[DFT (PBEsol)] GaYBa₂S₅ (Cmc2₁), (010)-plane biaxial strain: -1%: lattice constant a = 3.963 Å, lattice constant b = 18.13 Å, lattice constant c = 12.64 Å, density = 4.343 g/cm³, mean distance to the nearest neighbour = 2.577 Å, shortest distance from S to its first shell of neighbours = 2.223 Å
[DFT (PBEsol)] ZnSiH6 (Imma), on the lattice of ZnGeH6: calculated smallest direct gap = 2.273 eV
[DFT (PBEsol)] Al₂Ti (Cmmm): density of states within about 0.2 eV of the Fermi level = 0.430 states/eV per atom
[DFT (PBEsol)] Au₄LaKO₈ (I4̄): volume = 14.0 Å³ per atom
[DFT (PBEsol)] MgCdZn4O6 (Cm), +3.6% shear strain between [001] and [010]: mean distance to the nearest neighbour = 1.981 Å, shortest distance from Zn to its first shell of neighbours = 1.937 Å, longest distance from Zn to its first shell of neighbours = 1.997 Å
[CHGNet 0.3.0 (machine-learned potential)] VNbTiN₃ (P3m1), (112̄0)-plane biaxial strain: -0.8%: energy relative to the unstrained cell = 1.476 meV/atom, mean in-plane stress, positive in tension = -2.917 GPa
[DFT (PBE)] TiTa2Co3 (P-3): formation energy = -0.23 eV per atom
[DFT (PBEsol)] Sc₂LaN₃ (P3̄m1): volume = 13.2 Å³ per atom
[PBEsol+SOC] PbMgO₃ (Pnma), pressurized to 5 GPa (remark: doubtful: it includes the strain energy of another functional's geometry): enthalpy relative to the R3c structure = 105.6 meV/atom
[DFT (PBEsol)] Nb2AsP (Imm2), -0.8% biaxial strain in the (001) plane (remark: doubtful): mean Fermi velocity = 3.243 10⁵ m/s
[rev-vdW-DF2] PHF₂ (P2₁2₁2₁), (001)-plane biaxial strain: -0.75%: energy relative to the unstrained cell = 0.131 meV/atom, mean in-plane stress, positive in tension = -0.170 GPa
[rev-vdW-DF2] AlB₅N₄P₂ (Cm), pressurized to 4 GPa: volume = 11.2 Å³ per atom
[DFT (PBEsol)] Si₂VMo₂N₅ (R3m), uniaxially strained by -1.5% along [0001]: lattice constant a = 2.763 Å, lattice constant c = 39.26 Å, density = 7.082 g/cm³, mean distance to the nearest neighbour = 1.971 Å, shortest distance from V to its first shell of neighbours = 2.039 Å, longest distance from V to its first shell of neighbours = 2.202 Å
[DFT-LDA] In2TeSe (R3m): volume = 30.8 Å³ per atom
[DFT (PBEsol)] Cs₂Te₃ (Cmc2₁): mean electron effective mass = 0.57 electron masses
[DFT (PBEsol)] NbTaAl₂O₈ (Cm), (001)-plane biaxial strain: +2.4% (remark: doubtful): hole mass (harmonic mean over directions) = 3.365 m_e
[DFT (PBEsol)] IrLi₂O₃ (C2/m): volume = 12.7 Å³ per atom
[DFT (PBEsol)] SnSiS4 (C2): mean electron effective mass = 0.62 electron masses
[PET-OMAD-S (machine-learned potential)] zinc-blende GaSb (F-43m), at 3 GPa: volume = 27.0 Å³ per atom
[DFT (PBE)] GeO₂ (I4₁/amd) (remark: without LO-TO splitting): highest zone-center phonon frequency = 769 cm⁻¹ [expt.: GeO2 (rutile-type, P42/mnm): highest zone-centre phonon 873 cm⁻¹ (300 K, micro-Raman spectroscopy)]
[r2SCAN meta-GGA] Nb₂TaN₃ (P3̄m1), pressurized to 2.5 GPa: density of states within about 0.2 eV of the Fermi level = 0.430 states/eV per atom
[DFT (PBE)] MoTiN₂ (P6̄m2), (101̄0)-plane biaxial strain: -1%: volume = 9.8 Å³ per atom
[GFN1-xTB (tight binding)] Al₄P₂AsSb (Cm): lowest optical phonon at the zone centre (negative if imaginary) = 18.69 cm⁻¹
[DFT (PBE)] rhombohedral Sb (R3̄m), uniaxially strained by +1.5% along [0001]: lattice constant a = 4.366 Å, lattice constant c = 11.66 Å, density = 6.302 g/cm³, mean distance to the nearest neighbour = 2.951 Å, shortest distance from Sb to its first shell of neighbours = 2.951 Å, longest distance from Sb to its first shell of neighbours = 2.951 Å [expt.: unstrained Sb (R-3m): a = 4.308, c = 11.274 Å; unstrained Sb (trigonal, R-3m): density 6.691 g/cm³ (single crystal, 298 K)]